Computed values

LaIrSi3 [No. 107], +2% biaxial strain in the (001) plane by r2SCAN → N(E) within ~0.2 eV of E_F 0.321 states/eV per atom, strain energy 10.24 meV per atom, mean in-plane normal stress in the tension-positive convention 4.367 GPa
MgZnSe2 [No. 166], +1.12% shear strain between [11-20] and [0001] by r2SCAN (remark: doubtful) → hole effective mass (harmonic mean over directions) 0.583 m0
B2 RhAl [Pm-3m] by PBEsol → incompressibility 213 GPa
AgCuIn [No. 216] by PET-OMat-S (machine-learned potential) → volume 19.9 A^3/atom
Hf4C3N [No. 221] by PBEsol → crystal density 13.23 g cm⁻³, average nearest-neighbor distance 2.289 Å, unit cell dimension a 4.577 Å, average distance from C to its 6 nearest neighbors 2.289 Å, average distance from N to its 6 nearest neighbors 2.289 Å
anatase TiO2 [I41/amd], at 5 GPa by PET-OMAD-S (machine-learned potential) → elastic stiffness coefficient c44 39.37 GPa, Poisson's ratio ν_H in the Hill approximation 0.369, polycrystalline longitudinal sound velocity 8.236 km/s, polycrystalline transverse sound velocity 3.755 km/s, Θ_D (elastic) 566.7 K [measured: TiO2 (P42/mnm) at ambient pressure: Poisson's ratio = 0.28 (296 K, purity 99.6%, sample density 4.01 g/cm3), transverse speed of sound = 5.14 km/s (Voigt-Reuss-Hill average of measured elastic constants); TiO2 (rutile, P42/mnm) at ambient pressure: longitudinal speed of sound = 9400 m/s (average value), Debye temperature = 778.1 K (298 K, from elastic constants, Hill average of single-crystal elastic constants, resonance)]
LaRhGa3 [No. 107] by PBEsol → volume 19.3 A^3/atom
Li2AgPb [No. 216] by WC → volume 18.5 A^3/atom [measured: volume = 18.61 Å³/atom (diffraction)]
Sr2HgN2 [No. 139] by PBEsol → Hill shear modulus 38.69 GPa, VRH Young's modulus 97.89 GPa, elastic stiffness coefficient c11 118.2 GPa, elastic stiffness coefficient c12 32.62 GPa, elastic stiffness coefficient c13 36.31 GPa
2H-SiGe, -1.6% biaxial strain in the (0001) plane by Tersoff (force field) → volume 20.8 A^3/atom
AlBN2 [No. 115], +1% biaxial strain in the (110) plane by PBE → hole effective mass (harmonic mean over directions) 0.704 m0
half-Heusler TiNiSi by PET-OMat-S (machine-learned potential) → polycrystalline longitudinal sound velocity 7.098 km/s, polycrystalline transverse sound velocity 4.186 km/s, Θ_D (elastic) 566.9 K